Within revPBE+D3, hcp Gd in P63/mmc (remark: in its own antiferromagnetic order) is found to have a magnetic moment per atom of 0.0 μB per atom. In the lab, Gd (P63/mmc) shows a saturation moment per atom of 7.55 μB (0 K).
sphene (CaTiSiO5) in C2/c was studied in r2SCAN meta-GGA, where its length of lattice vector a equals 6.574 Å, its unit-cell parameter b equals 8.697 Å, its c-axis lattice parameter equals 7.038 Å and its lattice parameter β equals 113.81 °.
Within G₀W₀@HSE06, Ga4SnS7 in Pc (structure from r2SCAN relaxation) is found to have a calculated minimum direct energy gap of 4.18 eV. When it is measured, the band gap is 3.1 eV.
α-Li3N (structure from r2SCAN relaxation) was studied in mTASK, where its calculated minimum direct energy gap equals 2.13 eV.
Within BLYP, FeSi-type PdGa is found to have a longitudinal acoustic velocity (vL) of 3.63 km s⁻¹, a transverse sound velocity of 1.92 km s⁻¹ and a θD of 250 K.
delafossite AgInO2 was studied in DFT (PBEsol), where its length of lattice vector a equals 3.283 Å and its c-axis lattice parameter equals 18.815 Å. As measured, it has a = 3.276, c = 18.875 Å (3-layer polytype, powder X-ray diffraction).
Ag2VI3O11 in Pbca was studied in DFT (PBE), where its formation enthalpy equals -0.7 eV atom⁻¹.
Within r²SCAN+rVV10, KI in Fm-3m is found to have a transverse optical phonon frequency at the Γ point of 110 cm-1. Experiment gives KI (Fm-3m) a zone-centre TO phonon of 101.8 cm⁻¹ (300 K).
Within rVV10, Zr2Co in I4/mcm is found to have a magnetic moment per atom of 0.0 μB per atom.
Within HSE06 hybrid DFT, xenotime YbPO4 is found to have a spin contribution to the Yb magnetic moment of 0.99 μ_B.
Within r2SCAN meta-GGA, zincochromite (ZnCr2O4) is found to have a formation enthalpy of -2.3 eV atom⁻¹. Experiment gives it a formation enthalpy of -1548.1 kJ/mol (298 K).
GdC2 in I4/mmm was studied in revPBE, where its cell volume per atom equals 15 Å3/atom.
rock-salt SmTe (4f electrons not frozen in the core) was studied in PBEsol+U, where its cell volume per atom equals 34 Å3/atom.
zircon-type HoPO4 was studied in SCAN (remark: 4f levels left out), where its calculated band gap Eg equals 6.8 eV.
Within revPBE+D3, NbFeSb half-Heusler is found to have a cell volume per atom of 17 Å3/atom.
spinel CdCr2O4 in Fd-3m was studied in revPBE (remark: in its own antiferromagnetic order), where its magnetic moment per atom equals 0.0 μB per atom.